Computed values

MnTiO4 (P-421m) was studied in r2SCAN+U, where its largest atomic moment equals 2.58 μB and its magnetisation equals 0.00 T. Cs2PbMnF6 (Fm-3m) was studied in r2SCANh, where its largest atomic moment equals 4.26 μB and its magnetisation equals 0.00 T. Within r2SCAN+U, clinopyroxene CaFeGe2O6 is found to have a largest atomic moment of 3.48 μB, a magnetisation of 0.00 T and a lead of parallel spins over the best other order of -3 meV per magnetic atom. Experiment gives CaFeGe2O6 (C2/c) an ordered moment of 4.4 μB (for Fe, 4 K, neutron powder diffraction). Within r2SCAN, Cr2GeAsO8 (Imm2) is found to have a largest atomic moment of 2.14 μB, a magnetisation of 0.00 T and a lead of parallel spins over the best other order of -7 meV per magnetic atom. FeF4 (iron(IV) fluoride) (I4/mmm) was studied in r2SCAN, where its largest atomic moment equals 2.98 μB, its magnetisation equals 0.00 T and its lead of parallel spins over the best other order equals -57.6 meV per magnetic atom. Within r2SCAN+U+rVV10, Ca4FeO5 (C2/m) is found to have a largest atomic moment of 3.48 μB, a magnetisation of 0.00 T and a lead of parallel spins over the best other order of -15 meV per magnetic atom. TiVO4 (Imm2) was studied in r2SCAN+rVV10, where its largest atomic moment equals 0.81 μB, its magnetisation equals 0.18 T, its size of the spin polarisation at Fermi level equals 100 % and its lead of parallel spins over the best other order equals 5 meV per magnetic atom. Be2VF7 (Imma) was studied in r2SCAN+U (remark: the magnetic order is undecided), where its largest atomic moment equals 1.55 μB, its magnetisation equals 0.10 T and its lead of parallel spins over the best other order equals 0.0 meV per magnetic atom. Na3BiMn2O6 (P-1) was studied in r2SCAN+U+rVV10, where its largest atomic moment equals 3.32 μB, its magnetisation equals 0.00 T and its lead of parallel spins over the best other order equals -28 meV per magnetic atom. Within r2SCAN+U, Sr4MnO5 (R3m) is found to have a largest atomic moment of 4.37 μB, a magnetisation of 0.00 T and a lead of parallel spins over the best other order of -53 meV per magnetic atom. RbVF3 (R-3m) was studied in r2SCAN+U, where its largest atomic moment equals 2.22 μB, its magnetisation equals 0.00 T and its lead of parallel spins over the best other order equals -103 meV per magnetic atom. NaPbFe2O6 (P312) was studied in r2SCAN (remark: the magnetic order is undecided), where its largest atomic moment equals 3.89 μB, its magnetisation equals 0.25 T and its lead of parallel spins over the best other order equals -15 meV per magnetic atom. Within r2SCAN, ScMnP (Pnma) is found to have a largest atomic moment of 3.23 μB, a magnetisation of 0.76 T, a size of the spin polarisation at Fermi level of 87 % and a lead of parallel spins over the best other order of 17 meV per magnetic atom. Within r2SCAN, RbMn2CuSb2 (P4/nmm) is found to have a largest atomic moment of 4.22 μB, a magnetisation of 0.00 T and a lead of parallel spins over the best other order of -253 meV per magnetic atom. Cs2NaTcCl6 (Fm-3m) was studied in r2SCAN, where its largest atomic moment equals 1.43 μB. Within r2SCAN+U+rVV10, serrabrancaite (MnPO4·H2O) is found to have a largest atomic moment of 3.33 μB, a magnetisation of 0.00 T and a lead of parallel spins over the best other order of -8 meV per magnetic atom.